First-principles data

SbTeI (C2/m) by r²SCAN+rVV10, corrected for spin-orbit coupling -> computed band gap 0.8 eV; vs measured: SbTeI (phase not stated): optical gap = 1.25 eV (along c, light polarised E parallel to c)
SiS2-type BeCl₂ by HSE -> computed band gap 7.6 eV
cubic vacancy-ordered double perovskite Rb₂TeI₆ by r²SCAN -> computed band gap 1.5 eV; vs measured: Rb2TeI6 (P4/mnc): optical gap = 1.43 eV (optical)
Ga₄SnSe₇ (Pc), based on the r²SCAN-rVV10 crystal structure by G0W0@HSE06 -> computed band gap 3.2 eV; vs measured: band gap = 2.55 eV (monoclinic, single crystal)
BaAl₄Se₇ (Pc) by r²SCAN+D4 -> computed band gap 3.0 eV
Ba₈Sn₄S₁₅ (Pca2₁) by HSE -> computed band gap 3.0 eV; vs measured: band gap = 2.31 eV (orthorhombic)
K₂Sn₂S₅ (C2/c), based on the r²SCAN-rVV10 crystal structure by B3LYP -> computed band gap 2.7 eV; vs measured: band gap = 2.36 eV (monoclinic)
K₃Cu₃Th₂S₇ (Cmcm), with r2SCAN cell and atomic positions by HISS -> computed band gap 2.6 eV; vs measured: optical gap = 2.49 eV (at an unstated temperature, by optical spectroscopy)
ThOTe (P4/nmm) by HSE06, corrected for spin-orbit coupling (remark: it relaxed far from the starting structure) -> computed band gap 1.1 eV; vs measured: optical gap = 1.45 eV (at an unstated temperature, by optical absorption, on a single crystal)
HgF (I4/mmm) by HSE -> computed band gap 3.0 eV
α-Cs₃Sb₂Cl₉ (P321), based on the r²SCAN-rVV10 crystal structure by DD-RSH-CAM with spin-orbit coupling -> computed band gap 3.6 eV; vs measured: band gap = 2.96 eV (powder, diffuse reflectance)
BaLa2In2S7 (Pbam) by PBE0 -> computed band gap 3.0 eV
Rb2In2(Te4O10)(TeO3)2 (P-1), on the r2SCAN structure by GLLB-SC -> computed band gap 5.1 eV
tetragonal perovskite PbTiO₃, with r2SCAN cell and atomic positions by HSE -> computed band gap 3.1 eV
paramelaconite (Cu₄O₃), with r2SCAN cell and atomic positions by B3LYP -> computed band gap 2.6 eV; vs measured: Cu4O3 (I41/amd): optical gap = 1.37 eV (the onset of strong absorption, above a weaker tail, at room temperature, by optical absorption, on a film)
Na₂Ti₃O₇ (P2₁/m), with r2SCAN cell and atomic positions by HSE -> computed band gap 4.8 eV; vs measured: optical gap = 3.7 eV (pristine, undoped, UV-vis diffuse reflectance)
orthorhombic perovskite SrPbO₃, with r2SCAN cell and atomic positions by r²SCANh -> computed band gap 1.4 eV; vs measured: band gap = 1.76 eV (optical)
monoclinic HfO₂ (P2₁/c) by HSE06, corrected for spin-orbit coupling -> computed band gap 5.7 eV; vs measured: band gap = 5.7 eV (monoclinic)
Ni₃TeO₆ (R3), geometry: r2SCAN+U by G0W0@r²SCAN with spin-orbit coupling -> computed band gap 2.7 eV; vs measured: band gap = 2.6 eV (single crystal, optical transmittance)
chalcopyrite AgGaS₂, with r2SCAN cell and atomic positions by G0W0@r²SCAN -> computed band gap 2.4 eV; vs measured: band gap = 2.55 eV (chalcopyrite)
SmScO₃ (Pnma) by r²SCANh (remark: 4f levels left out) -> computed band gap 6.0 eV; vs measured: SmScO3 (Pnma): optical gap = 5.55 eV (from extrapolating the direct absorption edge, at an unstated temperature, by spectroscopic ellipsometry, on a film)
Li₂MoO₃(TeO₃) (P2₁/c), with r2SCAN cell and atomic positions by G0W0@HSE06 -> computed band gap 5.5 eV
gamma-Si₃N₄ by optB88-vdW -> computed band gap 3.4 eV; vs measured: band gap = 5.05 eV
CsGdZnTe₃ (Cmcm), based on the r²SCAN-rVV10 crystal structure by HISS -> computed band gap 2.4 eV; vs measured: optical gap = 2.13 eV (at an unstated temperature, by optical absorption, on a single crystal)
Cr (Im3̄m) by HSEsol -> computed band gap 0.0 eV; vs measured: band gap = 0 eV (a metal, no gap)
β-K2SO4-type Tl₂SeO₄ by HSE (remark: it relaxed far from the starting structure) -> computed band gap 4.7 eV
Na₂ZnGe₂S₆ (Cc), with r2SCAN cell and atomic positions by r²SCANh -> computed band gap 3.4 eV; vs measured: band gap = 3.25 eV
BiMn₂O₅ (Pbam) by r²SCAN0 -> computed band gap 3.9 eV; vs measured: band gap = 1.2 eV (approximate value)
chalcopyrite MgSiP₂ (I4̄2d) by r²SCAN -> computed band gap 1.6 eV; vs measured: band gap = 2.34 eV (chalcopyrite, UV-vis-NIR transmittance)
rutile FeF2 (P42/mnm) by revPBE -> computed band gap 0.5 eV
Sr3Cu2Sc2O5S2 (I4/mmm), on the r2SCAN structure by DD-r²SCANH with spin-orbit coupling -> computed band gap 3.7 eV; vs measured: band gap = 3.3 eV (polycrystal, 295 K, diffuse reflectance)
MgCr2O4 (Cmcm) by HSE -> computed band gap 4.0 eV; vs measured: MgCr2O4 (Fd-3m): band gap = 2.98 eV (nanostructure)